{"formula": "Pt₄SiGe₃", "sg": "Pm, No. 6", "xc": "PET-OMAD-S (machine-learned potential)", "heat of formation [eV/atom]": -0.56}
{"formula": "wurtzite CdTe", "sg": "P63mc", "case": "+3% biaxial strain in the (11-20) plane", "xc": "r²SCANh+SOC", "average volume per atom [Å^3/atom]": 36.2, "lab value": "unstrained CdTe (F-43m): volume = 34.01 Å³/atom (diffraction)"}
{"formula": "Cd₂Mg₃STe₄", "sg": "R3m, No. 160", "xc": "AM05", "orientationally averaged effective hole mass (harmonic average) [mₑ]": 0.359}
{"formula": "Cu₃Al₃SeS₅", "sg": "P31m, No. 157", "xc": "LDA", "average volume per atom [Å^3/atom]": 18.3}
{"formula": "ScAg2GaS4", "sg": "I-4", "xc": "PBEsol", "CBM effective mass [mₑ]": 0.90}
{"formula": "RhAu", "sg": "I4₁/amd, No. 141", "xc": "r²SCAN+SOC", "net magnetization [Bohr magnetons per atom]": 0.53}
{"formula": "CsRb₃N₆I₂", "sg": "P4, No. 75", "xc": "rMS-RPBEl", "mixing enthalpy with respect to P4/mbm Rb₂N₃I and P4/mbm Cs₂N₃I [meV/atom]": 2.029}
{"formula": "K₃Ta₂AsO₉", "sg": "P-3m1, No. 164", "xc": "r2SCAN", "CBM effective mass [mₑ]": 0.71}